ordered Ta$_{0.5}$Nb$_{0.5}$O$_{2}$ (Cmmm) | DFT-PBEsol (remark: without LO-TO splitting) | highest optical phonon frequency at Γ 666 cm^-1
SnSiO4 (I-4), -0.5% biaxial strain in the (110) plane | DFT-PBEsol (remark: without LO-TO splitting) | highest optical phonon frequency at Γ 940 cm^-1
NbCoSn half-Heusler, +1.5% biaxial strain in the (001) plane | DFT-PBEsol (remark: without LO-TO splitting) | highest optical phonon frequency at Γ 250 cm^-1
AgCuIn$_{4}$ (I422), +1% uniaxial strain along [001] | DFT (r2SCAN) (remark: without LO-TO splitting) | highest optical phonon frequency at Γ 176 cm^-1
WZ indium(III) phosphide, +1% biaxial strain in the (0001) plane | Vashishta (force field) (remark: without LO-TO splitting) | highest optical phonon frequency at Γ 354 cm^-1; vs observed: unstrained InP (zinc blende, F-43m): highest zone-centre phonon = 305 cm⁻¹ (single crystal, 300 K, Raman scattering)
B2 CuPd, -1% biaxial strain in the (001) plane | SevenNet-0 (machine-learned potential) (remark: without LO-TO splitting) | highest optical phonon frequency at Γ 195 cm^-1
CuAlTi$_{2}$O$_{6}$ (R3), -1.5% biaxial strain in the (0001) plane | DFT (r2SCAN) (remark: without LO-TO splitting) | highest optical phonon frequency at Γ 748 cm^-1
RuMn$_{3}$N (C2) | PET-OMat-S (machine-learned potential) (remark: not the ground state; doubtful: it relaxed to a cell whose proportions differ from the given one's by over 8%; without LO-TO splitting) | highest optical phonon frequency at Γ 678 cm^-1
ordered GeS$_{0.5}$Se$_{0.5}$ (P4/mmm) | DFT (r2SCAN) (remark: without LO-TO splitting) | highest optical phonon frequency at Γ 132 cm^-1
NaBaF$_{3}$ (Pm$\bar{3}$m) | DFT-PBEsol (remark: without LO-TO splitting) | highest optical phonon frequency at Γ 494 cm^-1
ordered In$_{0.25}$Ga$_{0.5}$Al$_{0.25}$As (P$\bar{4}$m2), -3.6% uniaxial strain along [100], other dimensions held | GFN1-xTB (tight binding) (remark: without LO-TO splitting) | highest optical phonon frequency at Γ 356 cm^-1
ordered Cd$_{0.5}$Zn$_{0.5}$O (P3m1), +2.25% biaxial strain in the (0001) plane, other dimensions held | DFT-PBE (remark: without LO-TO splitting) | highest optical phonon frequency at Γ 477 cm^-1
Ni$_{3}$Ru$_{2}$Al$_{3}$ (Pmm2) | PET-OMat-S (machine-learned potential) (remark: without LO-TO splitting) | highest optical phonon frequency at Γ 382 cm^-1
ordered Si$_{0.125}$Ge$_{0.875}$ (Amm2) | DFT-PBE (remark: without LO-TO splitting) | highest optical phonon frequency at Γ 365 cm^-1
Fe2PtPd (Pmmm) | EAM (force field) (remark: without LO-TO splitting) | highest optical phonon frequency at Γ 244 cm^-1
ordered Sn$_{1.5}$Ge$_{0.5}$SiN$_{4}$ (Pm) | SevenNet-0 (machine-learned potential) (remark: without LO-TO splitting) | highest optical phonon frequency at Γ 896 cm^-1
Mg5Zn2O7 (C2/m), +4.5% uniaxial strain along [010] | DFT-PBEsol (remark: without LO-TO splitting) | highest optical phonon frequency at Γ 577 cm^-1
BAs (P63/mmc), +1.5% biaxial strain in the (0001) plane | DFT (LDA) (remark: without LO-TO splitting) | highest optical phonon frequency at Γ 799 cm^-1; vs observed: unstrained BAs (zinc blende, F-43m): highest zone-centre phonon = 698 cm⁻¹ (single crystal, 294 K, Raman spectroscopy)
In$_{2}$NP (Pmc2$_{1}$) | r2SCAN+rVV10 (remark: without LO-TO splitting) | highest optical phonon frequency at Γ 528 cm^-1
CoCuAl$_{2}$ (P4/mmm) | SevenNet-0 (machine-learned potential) (remark: doubtful: it relaxed to a cell whose proportions differ from the given one's by over 8%; without LO-TO splitting) | highest optical phonon frequency at Γ 294 cm^-1
YCu (Pm-3m), on the lattice of YRh | DFT-PBEsol (remark: without LO-TO splitting) | highest optical phonon frequency at Γ 158 cm^-1
MoSiAs (P4/nmm) | AM05 (remark: without LO-TO splitting) | highest optical phonon frequency at Γ 465 cm^-1
InGaAlSb3 (Imm2), +1.5% shear strain between [010] and [100] | DFT-PBEsol (remark: without LO-TO splitting) | highest optical phonon frequency at Γ 316 cm^-1
niobium monophosphide (I4$_{1}$md), -2% biaxial strain in the (110) plane | DFT-PBEsol (remark: without LO-TO splitting) | highest optical phonon frequency at Γ 409 cm^-1; vs observed: unstrained NbP (I41md): highest zone-centre phonon = 391 cm⁻¹ (single crystal, Raman at room temperature)